Computed values

HSE06 hybrid DFT predicts that monoclinic ordered Cd0.8Hg0.2O (100) (space group C2/m) (slab thickness = 9.6 Å) (remark: doubtful) has a computed smallest direct gap of 0.494 eV.

HSEsol predicts that the (010) surface of Cd3Hg2Se2Te3 (space group Cm) (9.0 Å film) has a computed smallest direct gap of 1.688 eV.

HSE06 hybrid DFT predicts that the (100) surface of Li2TlAsS4 (space group I-42m) (9.9 Å film) has a computed smallest direct gap of 2.957 eV.

HSE06 hybrid DFT predicts that orthorhombic Bi1 Cu1 F2 S1 (110) (space group Cmcm) (slab thickness = 11.0 Å) has a computed smallest direct gap of 3.550 eV.

HISS gives Hf2N2Se (space group Immm) a computed smallest direct gap of 3.482 eV.

HISS gives the (100) surface of Al3AsSb2 (space group I-4m2) (8.5 Å film) a computed smallest direct gap of 1.942 eV.

HSE06 hybrid DFT gives monoclinic Ag2 Hg1 Se3 Si1 Te1 (010) (space group Cm) (slab thickness = 8.3 Å) a computed smallest direct gap of 2.094 eV.

In the lab, bulk LiO (P63/mmc) shows an optical gap of 3.0 eV (powder, 295 K, UV/Vis diffuse reflectance). HISS gives a (001)-oriented surface of orthorhombic dilithium peroxide (LiO) (space group Pnma) (slab thickness = 12.3 Å) a computed smallest direct gap of 4.825 eV.

HSE06 hybrid DFT gives trigonal Be1 H1 Sb1 Sr1 (11-20) (space group P3m1) (slab thickness = 12.6 Å) a computed smallest direct gap of 2.131 eV.

DFT (PBEsol) predicts that a thin (010)-oriented layer of Ag2 Cl3 Rb1 (slab thickness of about 8 Å, surface indexed in the ordered cell) has a computed smallest direct gap of 2.129 eV.

DFT (PBEsol) gives a (100) film of KNa2VSe4 (about 11 Å thick (on the ordered crystal's own axes), with Te for the outermost Se) a computed smallest direct gap of 0.651 eV.

HSE06+D3(BJ) gives monoclinic Nb2 S7 Se3 Sn3 (space group Cm) a computed smallest direct gap of 0.471 eV.

HSE06 hybrid DFT gives a thin (10-10)-oriented layer of triberyllium dinitride (Be3N2) (around 7 angstroms thick, outermost beryllium swapped out for magnesium) a computed smallest direct gap of 1.832 eV.

r2SCAN meta-GGA gives rocksalt strontium polonide a computed smallest direct gap of 2.328 eV.

HSE06 hybrid DFT predicts that tetragonal Al2 Ca1 Se4 (100) (space group I422) (slab thickness = 14.9 Å) has a computed smallest direct gap of 3.693 eV.

DFT (PBEsol) predicts that the (010) surface of Cd5STe4 (space group Cm) (6.8 Å film) has a computed smallest direct gap of 1.534 eV.